First-principles data

vdW-DF3-opt2 predicts that Si3Ge2Sn (I-4m2, No. 119) ([001] axis strained uniaxially by -3.6%) has a strain energy per atom of 8.295 meV/atom and a σ (uniaxial, tension positive) of -2.993 GPa. HSE06 gives SiGe4C (P3m1, No. 156) ([1-100] axis strained uniaxially by +0.75%) (remark: without LO-TO splitting) an ω_max(Γ) of 660 cm^-1. N12 gives rock-salt lead monoselenide ([111] axis strained uniaxially by -1.2%) a cell volume per atom of 28.9 Å³/atom. As measured, unstrained PbSe (Fm-3m) has a volume of 28.45 Å³/atom (120 K, diffraction). PBEsol predicts that Rb2PdF6 (Fm-3m, No. 225) has a lowest optical-branch frequency at the BZ center (negative for an imaginary mode) of 56.44 cm^-1. TASK gives Be3Zn3S4Te2 (P3m1) a theoretical min. direct gap of 2.720 eV. HISS predicts that ordered TlAuSe1.5S0.5 (Amm2, No. 38) ([010] axis strained uniaxially by -1.2%) (remark: doubtful) has a theoretical min. direct gap of 1.521 eV. PBEsol+SOC gives LiZrPdIn (F-43m, No. 216) a m_e* of 0.87 m0. HSE06 predicts that LiRuIn2 (Fm-3m) has a cell volume per atom of 16.8 Å³/atom. When it is measured, the volume is 16.69 Å³/atom (diffraction). SevenNet-0 (machine-learned potential) gives Nb2VSi2 (P4/mbm, No. 127) a Hill shear modulus of 44.12 GPa, a Hill-averaged Young's modulus of 122.1 GPa, a stiffness matrix element C11 of 215.6 GPa, a stiffness matrix element C12 of 142.5 GPa, a stiffness matrix element C13 of 164.2 GPa and a stiffness matrix element C33 of 209.4 GPa. PBEsol+DMFT predicts that Ni7Al (I4/mmm, No. 139) (biaxial ε_∥ = -1.5%, (100) plane) has a maximum long-time d-shell magnetic moment in the paramagnetic phase of 0.276 Bohr magnetons, a largest equal-time local magnetic moment of any d shell of 1.039 Bohr magnetons and a m*/m_band of 1.936. LDA predicts that SrAg2Se2 (P-3m1, No. 164) has an elastic Debye temperature θ_D of 200.6 K. r2SCAN+D4 predicts that Mg2Cd3Se2Te3 (Imm2) (at 2 GPa) has an average ε_∞ of 5.998 and a long-wavelength index of refraction (isotropic average) of 2.449. PBEsol predicts that Al3P2As (Imm2, No. 44) (biaxial ε_∥ = +0.8%, (001) plane) has a theoretical band gap E_g of 1.31 eV. EAM (force field) gives Au5Ag (Cmmm, No. 65) (uniaxial ε_[010] = +1%, ε_⊥ = 0) a lowest optical-branch frequency at the BZ center (negative for an imaginary mode) of 67.90 cm^-1. PET-OMat-S (machine-learned potential) gives NbRh3 (Pm-3m, No. 221) (biaxial ε_∥ = -3%, (110) plane) a lowest optical-branch frequency at the BZ center (negative for an imaginary mode) of 134.6 cm^-1. r²SCAN predicts that Sc2GaSi2 (P4/mbm) has a DOS within ~0.2 eV of E_F of 0.314 states/eV per atom.